Relaxed structures from a DFT study of Nb on Ta's site in LiTaO3 (R3c)

They can include metastable forms and reference structures, such as a clean host or a free molecule. Learned potentials proposed many of the starting structures, and made any amorphous part.

A periodic cell (Li16NbO48Ta15, charge +2), relaxed in HSE06 with forces of up to 0.27 eV/Å left:
80
Lattice="5.1374 -8.8982 0 -5.1374 -8.8982 0 -5.1374 -2.9661 -9.201" pbc="T T T"
Li -2.675 -16.319 -9.15
Li -5.079 -11.925 -9.146
Li -2.542 -7.406 -9.131
Ta -5.231 -6.121 -8.58
Ta -5.156 -14.822 -8.473
Ta -7.632 -10.385 -8.511
Ta -2.553 -10.368 -8.468
O -1.705 -15.117 -7.577
O -4.204 -19.452 -7.545
O -4.149 -16.115 -7.492
O -6.784 -15.036 -7.51
O -4.5 -13.286 -7.53
O -6.701 -11.688 -7.48
O -1.508 -11.616 -7.519
O -4.191 -10.592 -7.507
O -7.096 -8.88 -7.501
O -1.929 -8.817 -7.533
O -4.162 -7.267 -7.505
O -4.704 -4.567 -7.181
Li -2.5 -13.334 -6.972
Li -5.17 -17.63 -6.904
Li -5.139 -8.925 -6.813
Li -2.478 -4.486 -6.755
Ta -2.573 -16.314 -6.17
Ta -5.098 -11.867 -6.187
Nb 0.127 -11.59 -6.198
Ta -2.587 -7.424 -6.181
O -0.422 -13.502 -5.988
O -3.614 -17.615 -5.219
O -3.12 -14.74 -5.191
O -6.111 -13.155 -5.2
O -3.403 -12.124 -5.235
O -5.711 -10.351 -5.204
O -3.57 -8.714 -5.199
O -6.081 -7.663 -5.221
O -0.94 -7.658 -5.213
O -3.133 -5.862 -5.216
O -3.476 -3.087 -5.205
O -0.71 -10.358 -5.12
Li -0.074 -5.969 -4.692
Li -5.051 -6.023 -4.593
Li -2.513 -19.232 -4.52
Li -2.618 -10.383 -4.527
Ta -5.138 -8.898 -3.871
Ta -2.551 -4.438 -3.855
Ta -2.76 -13.344 -3.768
Ta -0.012 -8.872 -3.846
O -1.543 -14.577 -2.992
O -1.624 -18.022 -2.904
O 0.933 -13.532 -2.941
O -1.956 -11.829 -2.926
O -4.119 -10.199 -2.898
O 1.003 -10.169 -2.893
O -1.628 -9.086 -2.86
O -4.52 -7.344 -2.944
O 0.662 -7.323 -2.927
O -1.563 -5.758 -2.9
O -1.935 -2.905 -2.9
O -4.301 -13.477 -2.82
Li -2.496 -16.318 -2.274
Li -0.011 -11.846 -2.25
Li -2.631 -7.404 -2.336
Li -0.066 -2.851 -2.296
Ta 0.01 -14.797 -1.597
Ta -2.578 -10.371 -1.554
Ta 2.552 -10.382 -1.557
Ta -0.009 -6.025 -1.576
O -1.044 -16.093 -0.675
O -0.622 -13.287 -0.621
O 1.545 -11.681 -0.614
O -0.945 -10.593 -0.609
O -3.232 -8.875 -0.57
O 1.958 -8.839 -0.602
O -0.984 -7.317 -0.605
O -3.501 -6.169 -0.632
O 1.605 -6.112 -0.608
O -0.72 -4.482 -0.596
O -0.935 -1.714 -0.577
O -3.612 -11.65 -0.528
Li -0.073 -17.74 -0.134

A periodic cell (Li16NbO48Ta15), relaxed in HSE06 with forces of up to 0.13 eV/Å left:
80
Lattice="5.1374 -8.8982 0 -5.1374 -8.8982 0 -5.1374 -2.9661 -9.201" pbc="T T T"
Li -2.564 -16.315 -9.177
Li -5.133 -11.866 -9.175
Li 0 -11.856 -9.156
Li -2.564 -7.418 -9.176
Ta -5.139 -14.833 -8.48
Ta -7.712 -10.383 -8.477
Ta -2.566 -10.388 -8.477
Ta -5.135 -5.928 -8.477
O -4.201 -19.498 -7.522
O -4.13 -16.135 -7.514
O -6.771 -15.048 -7.52
O -1.633 -15.044 -7.517
O -4.508 -13.301 -7.522
O -6.699 -11.685 -7.515
O -1.557 -11.687 -7.522
O -4.201 -10.6 -7.518
O -7.075 -8.851 -7.523
O -1.937 -8.853 -7.521
O -4.13 -7.238 -7.513
O -4.502 -4.406 -7.521
Li -2.546 -13.356 -6.881
Li -5.136 -8.901 -6.878
Li -0.003 -8.913 -6.873
Li -2.579 -4.446 -6.886
Ta -2.566 -16.319 -6.183
Ta -5.135 -11.868 -6.18
Nb 0.003 -11.867 -6.156
Ta -2.567 -7.42 -6.182
O -3.572 -17.622 -5.217
O -3.19 -14.784 -5.222
O -6.141 -13.171 -5.215
O -0.999 -13.166 -5.226
O -3.502 -12.08 -5.213
O -5.76 -10.334 -5.224
O -0.619 -10.34 -5.23
O -3.57 -8.722 -5.216
O -6.069 -7.631 -5.216
O -0.931 -7.634 -5.217
O -3.19 -5.885 -5.221
O -3.508 -3.181 -5.221
Li -0.002 -14.833 -4.577
Li -2.571 -10.37 -4.561
Li 2.57 -10.376 -4.571
Li 0.005 -5.933 -4.577
Ta -2.575 -13.347 -3.879
Ta -5.139 -8.901 -3.882
Ta 0.003 -8.893 -3.876
Ta -2.564 -4.456 -3.877
O -1.634 -18.015 -2.919
O -1.558 -14.65 -2.92
O -4.203 -13.565 -2.918
O 0.936 -13.563 -2.92
O -1.936 -11.819 -2.922
O -4.127 -10.203 -2.917
O 1.008 -10.204 -2.918
O -1.634 -9.12 -2.924
O -4.507 -7.369 -2.923
O 0.633 -7.369 -2.921
O -1.56 -5.756 -2.914
O -1.939 -2.921 -2.923
Li 0.001 -11.866 -2.274
Li -2.568 -7.419 -2.274
Li 2.573 -7.414 -2.273
Li -0.001 -2.967 -2.274
Ta 0.003 -14.833 -1.58
Ta -2.568 -10.387 -1.577
Ta 2.572 -10.388 -1.579
Ta 0.001 -5.936 -1.569
O -1.004 -16.137 -0.618
O -0.623 -13.301 -0.623
O -3.572 -11.691 -0.618
O 1.564 -11.688 -0.616
O -0.932 -10.597 -0.616
O -3.191 -8.852 -0.622
O 1.945 -8.852 -0.624
O -1.003 -7.243 -0.616
O -3.499 -6.149 -0.618
O 1.638 -6.147 -0.616
O -0.625 -4.405 -0.62
O -0.932 -1.7 -0.615

A periodic cell (Li16NbO48Ta15, charge -1, net moment 1 μB), relaxed in HSE06 with forces of up to 0.15 eV/Å left:
80
Lattice="5.1374 -8.8982 0 -5.1374 -8.8982 0 -5.1374 -2.9661 -9.201" pbc="T T T"
Li -5.137 -11.849 -9.19
Li -7.681 -7.414 -9.182
Li -2.566 -7.421 -9.188
Li -5.119 -2.973 -9.143
Ta -5.138 -14.833 -8.474
Ta -7.701 -10.375 -8.494
Ta -2.56 -10.385 -8.471
Ta -5.126 -5.947 -8.491
O -4.196 -19.445 -7.564
O -4.138 -16.142 -7.513
O -1.644 -15.053 -7.52
O -6.776 -15.043 -7.521
O -4.501 -13.303 -7.517
O -6.696 -11.682 -7.514
O -1.556 -11.692 -7.522
O -4.199 -10.6 -7.516
O -7.061 -8.841 -7.519
O -1.932 -8.85 -7.516
O -4.125 -7.265 -7.52
O -4.493 -4.457 -7.529
Li -2.529 -13.347 -6.869
Li -5.136 -8.907 -6.888
Li 0.001 -8.913 -6.861
Li -2.576 -4.442 -6.885
Ta -2.563 -16.316 -6.186
Ta -5.138 -11.873 -6.175
Nb 0.052 -11.847 -6.211
Ta -2.568 -7.415 -6.177
O -3.566 -17.621 -5.214
O -3.213 -14.793 -5.219
O -6.14 -13.179 -5.215
O -1.045 -13.185 -5.156
O -3.516 -12.071 -5.205
O -5.764 -10.33 -5.223
O -0.671 -10.27 -5.178
O -3.57 -8.723 -5.21
O -6.067 -7.625 -5.21
O -0.94 -7.596 -5.209
O -3.205 -5.882 -5.226
O -3.477 -3.177 -5.223
Li -0.007 -14.811 -4.592
Li -2.56 -10.388 -4.566
Li 2.57 -10.375 -4.582
Li 0.014 -5.931 -4.555
Ta -2.525 -13.36 -3.907
Ta -5.14 -8.899 -3.878
Ta -0.026 -8.94 -3.913
Ta -2.574 -4.454 -3.879
O -1.638 -18.011 -2.919
O -1.567 -14.672 -2.887
O -4.216 -13.568 -2.922
O 0.925 -13.561 -2.922
O -1.955 -11.818 -2.895
O -4.141 -10.203 -2.911
O 1.01 -10.209 -2.909
O -1.649 -9.105 -2.887
O -4.502 -7.369 -2.919
O 0.618 -7.366 -2.924
O -1.575 -5.757 -2.922
O -1.938 -2.923 -2.919
Li -0.009 -11.866 -2.289
Li -2.554 -7.414 -2.269
Li 2.546 -7.424 -2.278
Li 0.01 -2.987 -2.286
Ta 0 -14.839 -1.576
Ta -2.56 -10.383 -1.583
Ta 2.569 -10.386 -1.58
Ta 0.031 -5.937 -1.612
O -0.992 -16.143 -0.605
O -0.622 -13.301 -0.62
O -3.577 -11.698 -0.619
O 1.564 -11.69 -0.612
O -0.929 -10.597 -0.605
O -3.198 -8.853 -0.615
O 1.947 -8.85 -0.619
O -1.001 -7.24 -0.628
O 1.652 -6.155 -0.612
O -3.485 -6.133 -0.634
O -0.634 -4.415 -0.631
O -0.936 -1.702 -0.617

A periodic cell (Li16NbO48Ta15, charge +1, net moment 1 μB), relaxed in HSE06 with forces of up to 0.11 eV/Å left:
80
Lattice="5.1374 -8.8982 0 -5.1374 -8.8982 0 -5.1374 -2.9661 -9.201" pbc="T T T"
Li -2.655 -16.357 -9.179
Li -7.675 -16.31 -9.172
Li -5.125 -11.876 -9.161
Ta -5.215 -6.08 -8.608
Ta -5.133 -14.816 -8.478
Ta -7.701 -10.404 -8.482
Ta -2.56 -10.384 -8.465
O -4.207 -19.576 -7.527
O -4.121 -16.134 -7.525
O -6.759 -15.048 -7.513
O -1.625 -15.043 -7.517
O -4.496 -13.294 -7.519
O -6.68 -11.689 -7.52
O -1.533 -11.684 -7.519
O -4.197 -10.589 -7.512
O -7.096 -8.863 -7.524
O -1.942 -8.839 -7.514
O -4.143 -7.205 -7.52
O -4.395 -4.477 -7.459
Li -5.131 -17.774 -6.919
Li -2.541 -13.342 -6.897
Li -7.609 -13.348 -6.849
Li -5.141 -8.904 -6.847
Ta -2.578 -16.321 -6.176
Ta -5.122 -11.854 -6.18
Ta -2.559 -7.402 -6.175
Nb -0.025 -11.788 -6.097
O -3.594 -17.628 -5.225
O -3.191 -14.782 -5.222
O -6.15 -13.15 -5.219
O -0.981 -13.171 -5.246
O -3.491 -12.079 -5.212
O -5.754 -10.327 -5.22
O -0.676 -10.31 -5.192
O -3.576 -8.703 -5.221
O -6.078 -7.636 -5.22
O -0.936 -7.617 -5.196
O -3.199 -5.856 -5.237
O -3.531 -3.146 -5.189
Li -5.142 -14.801 -4.624
Li -7.685 -10.365 -4.566
Li -5.134 -5.939 -4.58
Li -2.619 -10.366 -4.542
Ta -2.575 -13.351 -3.883
Ta -5.137 -8.884 -3.882
Ta -0.001 -8.883 -3.86
Ta -2.563 -4.447 -3.872
O -1.624 -18.014 -2.908
O -1.553 -14.646 -2.929
O -4.199 -13.564 -2.915
O 0.944 -13.553 -2.908
O -1.935 -11.816 -2.927
O -4.114 -10.195 -2.931
O 1.011 -10.188 -2.905
O -1.623 -9.102 -2.897
O -4.509 -7.358 -2.924
O 0.67 -7.365 -2.911
O -1.553 -5.759 -2.927
O -1.929 -2.914 -2.911
Li -5.117 -11.847 -2.387
Li -2.517 -16.317 -2.262
Li 0.003 -11.86 -2.262
Li -2.592 -7.416 -2.278
Ta -0.001 -14.815 -1.587
Ta -2.568 -10.394 -1.577
Ta 2.574 -10.376 -1.573
Ta 0.025 -6 -1.614
O -1.028 -16.113 -0.63
O -0.617 -13.29 -0.621
O -3.596 -11.699 -0.63
O 1.573 -11.682 -0.614
O -0.935 -10.599 -0.612
O -3.209 -8.873 -0.611
O 1.952 -8.845 -0.614
O -1.008 -7.253 -0.626
O -3.515 -6.174 -0.61
O 1.618 -6.132 -0.597
O -0.691 -4.439 -0.644
O -0.916 -1.672 -0.575
Li -0.033 -17.713 -0.081

A periodic cell (Li16NbO48Ta15, charge +4), relaxed in HSE06 with forces of up to 0.29 eV/Å left:
80
Lattice="5.1374 -8.8982 0 -5.1374 -8.8982 0 -5.1374 -2.9661 -9.201" pbc="T T T"
Li -2.688 -16.341 -9.146
Li -7.673 -16.232 -9.115
Li -5.096 -11.946 -9.125
Ta -5.205 -6.1 -8.581
Ta -5.15 -14.826 -8.494
Ta -7.628 -10.343 -8.512
Ta -2.647 -10.331 -8.546
O -4.251 -19.203 -7.505
O -4.052 -16.018 -7.471
O -6.749 -15.127 -7.486
O -4.604 -13.271 -7.494
O -1.676 -11.783 -7.481
O -4.227 -10.608 -7.504
O -1.887 -8.957 -7.467
O -7.071 -8.808 -7.509
O -4.118 -7.257 -7.495
O -1.56 -14.957 -7.419
O -6.789 -11.639 -7.42
O -4.414 -4.432 -7.317
Li -2.731 -13.425 -6.984
Li -5.119 -17.445 -6.863
Li -7.519 -13.414 -6.909
Li -5.143 -8.913 -6.849
Nb -0.178 -11.355 -6.501
Ta -5.146 -11.833 -6.158
Ta -2.587 -7.49 -6.175
Ta -2.503 -16.295 -6.148
O 0.261 -13.356 -5.963
O -3.96 -3.533 -5.348
O -3.567 -17.551 -5.175
O -3.087 -14.683 -5.191
O -6.223 -13.145 -5.208
O -3.492 -12.113 -5.179
O -5.787 -10.327 -5.183
O -3.56 -8.787 -5.183
O -0.895 -7.664 -5.224
O -6.027 -7.625 -5.177
O -0.726 -10.319 -5.132
O -3.106 -5.999 -5.122
Li -5.142 -14.84 -5.045
Li -2.612 -10.417 -4.474
Li -2.491 -19.06 -4.403
Li -5.005 -6.13 -4.405
Ta -5.114 -8.922 -3.883
Ta -0.006 -8.82 -3.819
Ta -2.521 -4.589 -3.794
Ta -2.801 -13.345 -3.718
O -2.036 -2.93 -2.99
O -1.6 -18.046 -2.865
O -1.575 -14.574 -2.945
O 0.91 -13.609 -2.937
O -1.964 -11.811 -2.931
O 1.012 -10.184 -2.947
O -4.553 -7.395 -2.864
O 0.686 -7.321 -2.852
O -4.348 -13.468 -2.771
O -4.134 -10.184 -2.828
O -1.616 -9.078 -2.849
O -1.591 -5.829 -2.795
Li -2.456 -16.341 -2.371
Li -0.013 -11.877 -2.372
Li -2.674 -7.472 -2.284
Li -0.121 -2.845 -2.336
Ta -0.016 -14.802 -1.55
Ta 2.516 -10.407 -1.568
Ta -2.549 -10.37 -1.535
Ta -0.008 -6.022 -1.548
Li -5.17 -8.913 -0.872
O -1.062 -16.142 -0.65
O -0.651 -13.299 -0.583
O 1.547 -11.713 -0.608
O -0.925 -10.582 -0.587
O 1.922 -8.869 -0.6
O -3.207 -8.838 -0.567
O -3.509 -6.15 -0.614
O -0.945 -1.762 -0.634
O -3.576 -11.627 -0.496
O -0.962 -7.298 -0.533
O 1.621 -6.079 -0.546
O -0.707 -4.481 -0.532

A periodic cell (Li16NbO48Ta15, charge -2), relaxed in HSE06 with forces of up to 0.11 eV/Å left:
80
Lattice="5.1374 -8.8982 0 -5.1374 -8.8982 0 -5.1374 -2.9661 -9.201" pbc="T T T"
Li -7.68 -7.421 -9.167
Li -2.574 -7.409 -9.197
Li -5.113 -2.976 -9.134
Ta -5.139 -14.836 -8.481
Ta -7.706 -10.401 -8.513
Ta -2.564 -10.389 -8.475
Ta -5.118 -5.961 -8.509
O -4.205 -19.48 -7.56
O -4.156 -16.152 -7.51
O -1.669 -15.054 -7.51
O -6.781 -15.044 -7.514
O -4.501 -13.315 -7.504
O -6.698 -11.705 -7.51
O -1.579 -11.697 -7.518
O -4.208 -10.602 -7.514
O -7.092 -8.863 -7.482
O -1.928 -8.864 -7.504
O -4.119 -7.285 -7.52
O -4.566 -4.489 -7.45
Li -2.527 -13.358 -6.87
Li -5.147 -8.908 -6.905
Li 0.019 -8.939 -6.855
Li -2.6 -4.447 -6.892
Ta -2.544 -16.313 -6.217
Ta -5.142 -11.877 -6.181
Nb 0.048 -11.857 -6.217
Ta -2.572 -7.423 -6.183
O -3.568 -17.604 -5.185
O -3.219 -14.795 -5.209
O -6.138 -13.188 -5.207
O -3.525 -12.073 -5.202
O -5.774 -10.339 -5.216
O -0.654 -10.289 -5.183
O -3.57 -8.734 -5.204
O -6.058 -7.622 -5.205
O -0.943 -7.604 -5.21
O -3.21 -5.898 -5.215
O -3.461 -3.189 -5.221
O -1.034 -13.126 -5.104
Li -0.011 -14.794 -4.61
Li -2.547 -10.397 -4.557
Li 2.56 -10.371 -4.596
Li 0.022 -5.936 -4.544
Ta -2.535 -13.388 -3.926
Ta -5.139 -8.902 -3.884
Ta -0.012 -8.947 -3.937
Ta -2.576 -4.454 -3.885
O -1.641 -18.014 -2.914
O -1.569 -14.691 -2.888
O -4.241 -13.563 -2.907
O 0.922 -13.565 -2.916
O -1.996 -11.842 -2.854
O -4.156 -10.206 -2.906
O 1.013 -10.227 -2.911
O -1.661 -9.112 -2.897
O -4.501 -7.382 -2.904
O 0.593 -7.382 -2.881
O -1.588 -5.764 -2.917
O -1.936 -2.931 -2.906
Li -0.022 -11.869 -2.307
Li -2.541 -7.429 -2.256
Li 2.535 -7.428 -2.29
Li 0.018 -2.993 -2.268
Ta -0.002 -14.844 -1.582
Ta -2.542 -10.381 -1.612
Ta 2.565 -10.391 -1.584
Ta 0.032 -5.932 -1.621
O -0.994 -16.15 -0.6
O -0.633 -13.312 -0.613
O -3.575 -11.665 -0.573
O 1.564 -11.698 -0.605
O -0.917 -10.602 -0.604
O -3.209 -8.856 -0.606
O 1.936 -8.857 -0.617
O -1.006 -7.232 -0.602
O 1.655 -6.151 -0.608
O -3.498 -6.133 -0.625
O -0.653 -4.424 -0.606
O -0.944 -1.7 -0.61
Li -0.009 -8.875 -0.004

A periodic cell (Li16NbO48Ta15, charge -2), relaxed in HSE06 with forces of up to 0.12 eV/Å left:
80
Lattice="5.1374 -8.8982 0 -5.1374 -8.8982 0 -5.1374 -2.9661 -9.201" pbc="T T T"
Li -7.672 -7.425 -9.17
Li -2.579 -7.414 -9.195
Li -5.11 -2.972 -9.133
Ta -5.142 -14.838 -8.476
Ta -7.704 -10.399 -8.513
Ta -2.562 -10.39 -8.468
Ta -5.12 -5.959 -8.509
O -4.207 -19.459 -7.567
O -4.155 -16.149 -7.508
O -1.659 -15.056 -7.525
O -6.782 -15.046 -7.515
O -4.503 -13.315 -7.505
O -6.691 -11.704 -7.513
O -1.583 -11.706 -7.519
O -4.206 -10.601 -7.512
O -7.094 -8.874 -7.481
O -1.928 -8.863 -7.501
O -4.127 -7.284 -7.513
O -4.525 -4.481 -7.489
Li -2.532 -13.369 -6.876
Li -5.151 -8.912 -6.904
Li -2.591 -4.443 -6.888
Li 0.016 -8.937 -6.849
Ta -2.545 -16.311 -6.214
Ta -5.143 -11.875 -6.179
Nb 0.051 -11.862 -6.213
Ta -2.575 -7.423 -6.179
O -3.578 -17.604 -5.176
O -3.228 -14.797 -5.199
O -6.138 -13.185 -5.205
O -3.525 -12.072 -5.203
O -5.772 -10.338 -5.214
O -0.67 -10.283 -5.168
O -3.57 -8.732 -5.201
O -6.057 -7.627 -5.207
O -0.95 -7.595 -5.202
O -3.209 -5.891 -5.217
O -3.455 -3.171 -5.214
O -1.044 -13.177 -5.144
Li -0.007 -14.805 -4.614
Li -2.55 -10.401 -4.556
Li 2.56 -10.362 -4.59
Li 0.017 -5.937 -4.54
Ta -2.541 -13.392 -3.929
Ta -5.141 -8.899 -3.88
Ta -0.009 -8.946 -3.934
Ta -2.579 -4.449 -3.881
O -1.64 -18.013 -2.91
O -1.568 -14.693 -2.887
O -4.24 -13.565 -2.911
O 0.918 -13.561 -2.921
O -1.995 -11.85 -2.858
O -4.153 -10.206 -2.905
O 1.009 -10.22 -2.897
O -1.654 -9.108 -2.892
O -4.501 -7.38 -2.905
O 0.597 -7.379 -2.889
O -1.59 -5.759 -2.913
O -1.935 -2.93 -2.904
Li -0.025 -11.87 -2.307
Li -2.538 -7.428 -2.255
Li 2.533 -7.428 -2.288
Li 0.02 -2.995 -2.275
Ta -0.005 -14.843 -1.58
Ta -2.543 -10.384 -1.609
Ta 2.564 -10.392 -1.577
Ta 0.034 -5.932 -1.622
O -0.994 -16.149 -0.597
O -0.634 -13.309 -0.613
O -3.578 -11.678 -0.582
O 1.566 -11.7 -0.602
O -0.918 -10.6 -0.606
O -3.21 -8.857 -0.604
O 1.938 -8.858 -0.614
O -1.005 -7.231 -0.601
O 1.652 -6.156 -0.605
O -3.497 -6.129 -0.631
O -0.644 -4.418 -0.614
O -0.942 -1.696 -0.615
Li -0.009 -8.875 -0.004

A periodic cell (Li16NbO48Ta15, charge +3, net moment 1 μB), relaxed in DD-RSH-CAM with forces of up to 0.23 eV/Å left:
80
Lattice="5.1374 -8.8982 0 -5.1374 -8.8982 0 -5.1374 -2.9661 -9.201" pbc="T T T"
Li -2.724 -16.339 -9.151
Li -5.072 -11.944 -9.144
Li -2.531 -7.419 -9.131
Ta -5.246 -6.206 -8.659
Ta -5.165 -14.821 -8.48
Ta -7.609 -10.367 -8.516
Ta -2.541 -10.382 -8.452
O -1.656 -15.091 -7.558
O -4.19 -19.337 -7.5
O -4.112 -16.07 -7.487
O -6.768 -15.069 -7.497
O -4.55 -13.276 -7.527
O -6.704 -11.651 -7.459
O -1.483 -11.655 -7.45
O -4.159 -10.621 -7.48
O -7.09 -8.855 -7.509
O -1.94 -8.838 -7.512
O -4.146 -7.243 -7.514
O -4.676 -4.547 -7.22
Li -2.638 -13.372 -7.089
Li -5.168 -17.53 -6.918
Li -5.129 -8.921 -6.809
Li -7.482 -13.387 -6.748
Ta -2.552 -16.306 -6.164
Ta -5.1 -11.855 -6.17
Nb 0.133 -11.465 -6.233
Ta -2.594 -7.428 -6.172
O -0.212 -13.556 -6.131
O -3.616 -17.569 -5.206
O -3.058 -14.708 -5.201
O -6.146 -13.14 -5.208
O -3.443 -12.137 -5.197
O -5.713 -10.344 -5.191
O -3.586 -8.701 -5.191
O -6.075 -7.67 -5.203
O -0.951 -7.653 -5.204
O -3.143 -5.863 -5.22
O -3.554 -3.116 -5.215
O -0.702 -10.314 -5.111
Li -5.219 -14.855 -4.785
Li -2.63 -10.391 -4.516
Li 2.61 -10.339 -4.513
Li -5.024 -6.141 -4.481
Ta -5.147 -8.912 -3.866
Ta -0.019 -8.862 -3.834
Ta -2.559 -4.463 -3.848
Ta -2.77 -13.352 -3.739
O -1.547 -14.569 -2.96
O -1.614 -18.046 -2.883
O 0.928 -13.57 -2.938
O -1.976 -11.828 -2.926
O -4.11 -10.184 -2.887
O 1.009 -10.146 -2.886
O -4.548 -7.355 -2.927
O 0.669 -7.324 -2.919
O -1.565 -5.759 -2.902
O -1.97 -2.912 -2.914
O -4.307 -13.498 -2.79
O -1.621 -9.093 -2.843
Li -5.214 -11.742 -2.386
Li -2.646 -7.402 -2.373
Li -2.472 -16.341 -2.28
Li -0.023 -11.853 -2.28
Ta 0.005 -14.804 -1.579
Ta 2.541 -10.398 -1.56
Ta 0.008 -6.067 -1.59
Ta -2.582 -10.37 -1.539
O -1.045 -16.101 -0.648
O -0.608 -13.3 -0.598
O 1.532 -11.678 -0.608
O -0.956 -10.615 -0.601
O 1.998 -8.868 -0.562
O -0.991 -7.322 -0.598
O -3.505 -6.188 -0.632
O 1.59 -6.161 -0.575
O -0.751 -4.538 -0.605
O -0.935 -1.762 -0.589
O -3.623 -11.665 -0.547
O -3.23 -8.89 -0.53
Li -5.207 -8.883 -0.341

A periodic cell (Li16NbO48Ta15, charge +2), relaxed in DD-RSH-CAM with forces of up to 0.18 eV/Å left:
80
Lattice="5.1374 -8.8982 0 -5.1374 -8.8982 0 -5.1374 -2.9661 -9.201" pbc="T T T"
Li -2.676 -16.32 -9.155
Li -5.077 -11.927 -9.155
Li -2.539 -7.409 -9.139
Ta -5.231 -6.123 -8.581
Ta -5.157 -14.819 -8.472
Ta -7.635 -10.387 -8.505
Ta -2.554 -10.366 -8.468
O -1.694 -15.131 -7.571
O -4.195 -19.465 -7.539
O -4.139 -16.099 -7.49
O -6.773 -15.054 -7.505
O -4.516 -13.284 -7.528
O -6.686 -11.672 -7.475
O -1.498 -11.596 -7.52
O -4.177 -10.61 -7.498
O -7.115 -8.878 -7.5
O -1.947 -8.813 -7.531
O -4.149 -7.248 -7.5
O -4.715 -4.561 -7.19
Li -2.494 -13.333 -6.985
Li -5.173 -17.613 -6.917
Li -5.138 -8.925 -6.821
Li -2.463 -4.492 -6.759
Ta -2.573 -16.314 -6.164
Ta -5.097 -11.868 -6.182
Nb 0.141 -11.593 -6.2
Ta -2.584 -7.422 -6.177
O -0.412 -13.49 -6.014
O -3.623 -17.596 -5.213
O -3.103 -14.739 -5.187
O -6.122 -13.144 -5.198
O -3.413 -12.14 -5.228
O -5.693 -10.348 -5.202
O -3.582 -8.696 -5.195
O -6.088 -7.677 -5.219
O -0.948 -7.671 -5.21
O -3.115 -5.857 -5.217
O -3.478 -3.1 -5.199
O -0.685 -10.36 -5.116
Li -0.086 -5.972 -4.708
Li -5.047 -6.023 -4.614
Li -2.614 -10.386 -4.537
Li -7.65 -10.335 -4.526
Ta -5.142 -8.897 -3.868
Ta -2.55 -4.441 -3.85
Ta -2.768 -13.346 -3.76
Ta -0.013 -8.874 -3.843
O -1.541 -14.56 -2.982
O -1.619 -18.038 -2.901
O 0.94 -13.548 -2.94
O -1.981 -11.829 -2.922
O -4.113 -10.181 -2.893
O 1.012 -10.154 -2.887
O -1.624 -9.105 -2.862
O -4.538 -7.341 -2.942
O 0.634 -7.324 -2.92
O -1.56 -5.745 -2.895
O -1.952 -2.906 -2.897
O -4.302 -13.492 -2.815
Li -2.635 -7.407 -2.352
Li -2.496 -16.324 -2.277
Li -0.016 -11.846 -2.258
Li -5.208 -11.746 -2.313
Ta 0.008 -14.799 -1.595
Ta 2.55 -10.38 -1.555
Ta -0.009 -6.026 -1.572
Ta -2.58 -10.372 -1.549
O -1.052 -16.082 -0.672
O -0.601 -13.286 -0.617
O 1.537 -11.668 -0.608
O -0.954 -10.611 -0.604
O -3.218 -8.873 -0.571
O 1.977 -8.839 -0.597
O -1 -7.302 -0.597
O -3.509 -6.183 -0.629
O 1.594 -6.13 -0.608
O -0.702 -4.483 -0.588
O -0.944 -1.73 -0.579
O -3.622 -11.638 -0.531
Li -0.075 -17.741 -0.158

A periodic cell (Li16NbO48Ta15), relaxed in DD-RSH-CAM with forces of up to 0.21 eV/Å left:
80
Lattice="5.1374 -8.8982 0 -5.1374 -8.8982 0 -5.1374 -2.9661 -9.201" pbc="T T T"
Li -5.133 -11.865 -9.182
Li 0 -11.856 -9.163
Li -7.702 -7.417 -9.185
Li -2.564 -7.419 -9.184
Ta -5.138 -14.833 -8.481
Ta -7.712 -10.383 -8.478
Ta -2.565 -10.387 -8.478
Ta -5.134 -5.928 -8.478
O -4.189 -19.513 -7.517
O -4.124 -16.118 -7.511
O -6.759 -15.061 -7.517
O -1.621 -15.057 -7.513
O -4.526 -13.305 -7.518
O -6.694 -11.668 -7.512
O -1.549 -11.67 -7.518
O -4.188 -10.614 -7.515
O -7.094 -8.855 -7.52
O -1.954 -8.857 -7.517
O -4.124 -7.221 -7.51
O -4.521 -4.409 -7.516
Li -2.546 -13.356 -6.889
Li -5.136 -8.901 -6.886
Li -0.002 -8.914 -6.88
Li -2.58 -4.446 -6.893
Ta -2.566 -16.318 -6.184
Ta -5.135 -11.867 -6.181
Nb 0.003 -11.867 -6.157
Ta -2.567 -7.419 -6.183
O -3.578 -17.604 -5.214
O -3.172 -14.788 -5.219
O -6.147 -13.153 -5.213
O -1.002 -13.145 -5.225
O -3.514 -12.094 -5.21
O -5.743 -10.338 -5.22
O -0.6 -10.347 -5.228
O -3.576 -8.705 -5.213
O -6.081 -7.645 -5.213
O -0.943 -7.648 -5.214
O -3.173 -5.889 -5.217
O -3.524 -3.194 -5.22
Li -0.003 -14.833 -4.585
Li -2.571 -10.37 -4.569
Li 2.569 -10.377 -4.579
Li 0.005 -5.933 -4.585
Ta -2.574 -13.346 -3.882
Ta -5.139 -8.901 -3.883
Ta 0.003 -8.894 -3.879
Ta -2.565 -4.455 -3.88
O -1.622 -18.029 -2.917
O -1.552 -14.633 -2.917
O -4.19 -13.579 -2.916
O 0.948 -13.577 -2.917
O -1.954 -11.823 -2.919
O -4.121 -10.186 -2.915
O 1.014 -10.187 -2.915
O -1.621 -9.134 -2.921
O -4.525 -7.373 -2.919
O 0.615 -7.374 -2.918
O -1.555 -5.739 -2.912
O -1.957 -2.925 -2.92
Li 0.002 -11.866 -2.282
Li -2.568 -7.419 -2.282
Li 2.573 -7.415 -2.28
Li 0 -2.967 -2.282
Ta 0.003 -14.833 -1.581
Ta -2.568 -10.386 -1.579
Ta 2.572 -10.388 -1.581
Ta 0.001 -5.935 -1.571
O -1.01 -16.119 -0.615
O -0.606 -13.305 -0.619
O -3.578 -11.673 -0.615
O 1.559 -11.671 -0.613
O -0.944 -10.611 -0.613
O -3.173 -8.856 -0.618
O 1.963 -8.856 -0.62
O -1.009 -7.225 -0.613
O -3.512 -6.163 -0.615
O 1.625 -6.161 -0.613
O -0.608 -4.409 -0.617
O -0.944 -1.714 -0.612
